Relaxed structures from a DFT study of GaSb (F-43m) with Tl on 3.12% of the Ga sites (5.5×10²⁰ cm⁻³); periodic array of neutral dopants, at the undoped r2SCAN+rVV10 lattice

They can include metastable forms, forms that only their symmetry keeps from distorting, and reference structures, such as a clean host or a free molecule. Many lattices were held, and may come from another functional.

A doped cell (31 Ga, 32 Sb and 1 Tl atoms), relaxed in r2SCAN on the undoped crystal's lattice:
64
Lattice="12.2093 0 0 0 12.2093 0 0 0 12.2093" pbc="T T T"
Ga 3.077 3.082 0
Ga 6.101 6.107 -0.001
Ga 3.078 9.13 0
Ga 9.126 9.131 0
Sb 7.629 1.526 1.522
Sb 4.591 4.594 1.529
Sb 10.681 4.578 1.521
Sb 1.523 7.631 1.524
Sb 7.614 7.617 1.529
Sb 4.577 10.685 1.523
Sb 1.615 1.619 1.617
Sb 10.589 10.592 1.618
Ga 9.157 6.103 3.049
Ga 3.078 0 3.078
Ga 9.125 0.002 3.079
Ga 6.106 3.053 3.05
Ga 12.206 3.082 3.078
Ga 3.051 6.109 3.051
Ga 0 9.13 3.078
Ga 6.1 9.158 3.051
Sb 4.591 1.531 4.59
Sb 10.68 1.528 4.576
Sb 1.529 4.593 4.591
Sb 7.631 4.579 4.576
Sb 4.575 7.633 4.577
Sb 10.679 7.616 4.59
Sb 1.524 10.684 4.577
Sb 7.615 10.679 4.592
Ga 6.102 -0.001 6.101
Ga 12.207 0.002 6.1
Ga 3.05 3.051 6.105
Ga 9.156 3.054 6.103
Ga 0.002 6.107 6.101
Ga 6.104 6.106 6.101
Ga 3.051 9.159 6.103
Ga 9.158 9.157 6.106
Sb 1.522 1.526 7.629
Sb 7.613 1.53 7.613
Sb 4.577 4.579 7.628
Sb 10.679 4.597 7.613
Sb 1.529 7.617 7.616
Sb 7.629 7.633 7.629
Sb 4.591 10.682 7.616
Sb 10.683 10.686 7.629
Ga 3.077 0.003 9.129
Ga 9.126 0 9.126
Ga 12.206 3.082 9.127
Ga 12.207 9.131 9.129
Ga 6.101 3.053 9.154
Ga 3.051 6.101 9.156
Ga 9.155 6.108 9.154
Ga 6.105 9.158 9.156
Sb 10.588 1.618 10.589
Sb 1.617 10.592 10.59
Sb 4.575 1.529 10.682
Sb 1.522 4.579 10.682
Sb 7.612 4.597 10.677
Sb 4.59 7.618 10.678
Sb 10.68 7.633 10.682
Sb 7.629 10.686 10.683
Ga 6.101 0.002 12.206
Tl 12.207 0.001 12.206
Ga 9.125 3.081 12.205
Ga 12.206 6.106 12.206
